DFT results

When Sn2NaCsCl6 (R3) is calculated with DFT-r2SCAN (remark: doubtful: two programs disagree under PBEsol), the lattice parameter c is 18.86 angstrom.
When Cd2OTe (Pnma) is calculated with DFT-r2SCAN (remark: doubtful), the lattice parameter c is 14.19 angstrom.
Experiment gives CoC2N2S2 (C2/m) a = 10.612, b = 3.709, c = 6.14 Å (1.5 K, neutron powder diffraction, on the paper's own axes). When CoC2N2S2 (C2/m) (at 2 GPa) is calculated with r2SCAN+rVV10 (remark: doubtful), the lattice parameter c is 5.779 angstrom.
When CsRbAuF6 (Cm) (+1% biaxial strain in the (010) plane) is calculated with DFT-r2SCAN (remark: doubtful: two programs disagree under PBEsol), the lattice parameter c is 4.966 angstrom and the distance from rubidium to the furthest atom in its first coordination sphere is 3.173 angstrom.
When TiSiC2 (P-4m2) (+1.6% uniaxial strain along [100]) is calculated with DFT-r2SCAN, the lattice parameter c is 4.587 angstrom, the ρ_calc is 3.501 g cm⁻³, the average distance from each atom to its closest neighbor is 1.945 angstrom, the shortest C–neighbor distance in the first coordination shell is 1.911 angstrom, the distance from carbon to the furthest atom in its first coordination sphere is 2.037 angstrom and the mean strain normal to the load axis is -0.359 %.
When Zn2TeSe (Cm) (+2.4% biaxial strain in the (001) plane) is calculated with DFT-PBEsol (remark: doubtful), the lattice parameter c is 10.72 angstrom and the distance from selenium to the furthest atom in its first coordination sphere is 2.651 angstrom.
When unstrained HgCu2SiTe4 (tetragonal, I-42m) is measured, c = 11.835 Å and the density is 6.5416 g/cm³ (calculated from X-ray cell). We ran DFT-r2SCAN on stannite HgCu2SiTe4 (I-42m) (-0.8% uniaxial strain along [100]) and found that its lattice parameter c is 11.88 angstrom, its ρ_calc is 6.432 g cm⁻³, its average distance from each atom to its closest neighbor is 2.595 angstrom, its shortest Cu–neighbor distance in the first coordination shell is 2.569 angstrom, its distance from copper to the furthest atom in its first coordination sphere is 2.570 angstrom and its mean strain normal to the load axis is 0.307 %.
When NiPt4Co (P4/mmm) (+0.75% uniaxial strain along [100]) is calculated with DFT-PBEsol, the lattice parameter c is 11.17 angstrom, the ρ_calc is 18.18 g cm⁻³, the average distance from each atom to its closest neighbor is 2.599 angstrom, the shortest Co–neighbor distance in the first coordination shell is 2.605 angstrom, the distance from cobalt to the furthest atom in its first coordination sphere is 2.720 angstrom and the mean strain normal to the load axis is -0.229 %.
We ran DFT-PBEsol on CaZnGe (P63mc) (at 0.5 GPa) (remark: doubtful) and found that its lattice parameter c is 7.350 angstrom.
When ReRb2CsO4 (I-4) is calculated with DFT-HSE06 (remark: doubtful: two programs disagree under PBEsol), the lattice parameter c is 8.534 angstrom.
We ran DFT-HSE06 on Rb2BiOF5 (I4mm) (remark: doubtful: two programs disagree under PBEsol) and found that its lattice parameter c is 9.746 angstrom.
We ran DFT-r2SCAN on LaCaBa10 (I4/mmm) (+2% biaxial strain in the (100) plane) and found that its lattice parameter c is 30.83 angstrom, its ρ_calc is 3.483 g cm⁻³, its average distance from each atom to its closest neighbor is 4.226 angstrom, its shortest La–neighbor distance in the first coordination shell is 4.089 angstrom, its distance from lanthanum to the furthest atom in its first coordination sphere is 4.178 angstrom and its lattice strain perpendicular to the (100) planes is -0.886 %.
We ran DFT-PBEsol on MoNb2Zr (Cmmm) and found that its lattice parameter c is 6.895 angstrom, its ρ_calc is 8.637 g cm⁻³, its average distance from each atom to its closest neighbor is 2.807 angstrom and its average bond length from Zr to its 14 closest atoms is 3.112 angstrom.
We ran DFT-PBEsol on WSn2MgO6 (R3) (remark: doubtful) and found that its lattice parameter c is 13.95 angstrom.
We ran DFT-r2SCAN on LaPdGe2Si (I4mm) (+2% biaxial strain in the (100) plane) and found that its lattice parameter c is 9.947 angstrom, its ρ_calc is 6.979 g cm⁻³, its average distance from each atom to its closest neighbor is 2.615 angstrom, its shortest Ge–neighbor distance in the first coordination shell is 2.504 angstrom, its distance from germanium to the furthest atom in its first coordination sphere is 2.658 angstrom and its lattice strain perpendicular to the (100) planes is -2.149 %.
When unstrained Ta2Se (P4/nmm) is measured, a = 3.375, c = 9.832 Å (diffraction). When Ta2Se (P4/nmm) (+2.4% uniaxial strain along [100]) is calculated with r2SCAN+D3(BJ), the lattice parameter c is 9.864 angstrom, the ρ_calc is 12.95 g cm⁻³, the average distance from each atom to its closest neighbor is 2.722 angstrom, the shortest Ta–neighbor distance in the first coordination shell is 2.675 angstrom, the distance from tantalum to the furthest atom in its first coordination sphere is 3.444 angstrom and the mean strain normal to the load axis is -0.760 %.